G0W0 with spin-orbit coupling predicts that ZnGeAsP (Cc) has a calculated E$_{gap}$ of 1.64 eV.
HSEsol gives LaGaTe$_{2}$ (P2$_{1}$/m) a calculated E$_{gap}$ of 1.45 eV.
Experimentally, PdSi (Pnma) has a band gap of 0 eV (B31, a metal, no gap). r²SCAN gives MnP-type palladium monosilicide (Pnma) a calculated E$_{gap}$ of 0.00 eV.
HSE06 gives Mg$_{2}$Al$_{2}$S$_{5}$ (P-3m1) a calculated E$_{gap}$ of 2.95 eV.
r²SCAN gives LiIr (P-6m2) a calculated E$_{gap}$ of 0.00 eV.
As measured, PbBiO2Cl (Cmcm) has an optical gap of 2.45 eV (at an unstated temperature, by diffuse reflectance, on a powder). HSE06 predicts that PbBiO$_{2}$Cl (Cmcm) has a calculated E$_{gap}$ of 3.00 eV.
r²SCAN gives smithsonite (zinc(II) carbonate) a calculated E$_{gap}$ of 4.41 eV.
DD-RSH-CAM with spin-orbit coupling gives SrY$_{2}$F$_{8}$ (C2/m) a calculated E$_{gap}$ of 13.05 eV.
HSE06 predicts that Ca$_{2}$CdN$_{2}$ (I4/mmm) has a calculated E$_{gap}$ of 0.87 eV.
r²SCAN predicts that La$_{2}$ZnPdO$_{6}$ (P2$_{1}$/c) has a calculated E$_{gap}$ of 1.69 eV.
HSE06 predicts that DyMoO4Br (P-1) (remark: 4f levels left out) has a calculated E$_{gap}$ of 2.93 eV.
Experiment gives AgAlTe2 (I-42d) a band gap of 2.27 eV. DD-RSH-CAM with spin-orbit coupling gives silver aluminum ditelluride (AgAlTe$_{2}$) (I-42d) a calculated E$_{gap}$ of 2.24 eV.
HSE06 gives arsenic(V) fluoride (AsF$_{5}$) (P6$_{3}$/mmc) a calculated E$_{gap}$ of 7.63 eV.
HSE06 gives CoPtF$_{6}$ (R-3) a calculated E$_{gap}$ of 3.19 eV.
HSE06+D3 gives CuCd$_{2}$AlTe$_{4}$ (I-42m) a calculated E$_{gap}$ of 2.03 eV.
As measured, AgAlGeSe4 (phase not stated) has an optical gap of 2.02 eV (298 K). r2SCANh gives AgAlGeSe$_{4}$ (I-4) a calculated E$_{gap}$ of 2.43 eV.
r²SCAN gives Mn$_{3}$GeC (I4/mcm) a calculated E$_{gap}$ of 0.00 eV.
PBE0 predicts that strontium scandate (SrSc$_{2}$O$_{4}$) (Cmcm) has a calculated E$_{gap}$ of 5.24 eV.
Experiment gives CuSCN (P63mc) a band gap of 3.6 eV. HSE06 predicts that cuprous thiocyanate (CuSCN) (P6$_{3}$mc) has a calculated E$_{gap}$ of 3.50 eV.
HSE06 predicts that CaZrGe$_{2}$O$_{7}$ (C2) has a calculated E$_{gap}$ of 6.00 eV.
As measured, GeS2 (amorphous) has an optical gap of 3.07 eV (298 K, Tauc gap). HSE06 predicts that germanium disulphide (GeS$_{2}$) (Fd-3m) has a calculated E$_{gap}$ of 1.12 eV.
HSE06 predicts that MnTaO$_{4}$ (P2/c) has a calculated E$_{gap}$ of 2.93 eV.
HSE06 predicts that CuAlSeS (I2$_{1}$2$_{1}$2$_{1}$) has a calculated E$_{gap}$ of 2.67 eV.
an optimally tuned hybrid with spin-orbit coupling gives PbZrO$_{4}$ (P2/c) a calculated E$_{gap}$ of 3.60 eV.
DD-r2SCANH with spin-orbit coupling predicts that Ba2ZnO3 (C2/c) has a calculated E$_{gap}$ of 5.54 eV.
r2SCAN+U predicts that CrSnAsO$_{6}$ (P4$_{2}$nm) has a calculated E$_{gap}$ of 2.26 eV.
HSE06 gives MgGa$_{2}$SnN$_{4}$ (Pmn2$_{1}$) a calculated E$_{gap}$ of 2.46 eV.
HSE06 predicts that K$_{3}$BS$_{3}$ (P2$_{1}$/c) has a calculated E$_{gap}$ of 3.81 eV.
GW (G0W0@r2SCAN) gives BeZnGe2As4 (I-4) (start: r²SCAN) a calculated E$_{gap}$ of 1.47 eV.
HSE06 gives In$_{2}$Ga$_{4}$O$_{9}$ (C2/m) a calculated E$_{gap}$ of 3.62 eV.
HSE06 predicts that Br6GdKNa2 (R3) has a calculated E$_{gap}$ of 5.55 eV.
r²SCAN gives Tl5As (C2/m) a calculated E$_{gap}$ of 0.00 eV.